Cs2PdP2 (#63) / DFT-HSE06 / calculated least direct gap: 1.82 eV
MgO2 (Pa-3) / DFT-HSE06 / calculated least direct gap: 6.48 eV; vs experimental value: MgO2 (Pa-3): optical gap 4.41 eV (nanostructure, UV-Vis absorption)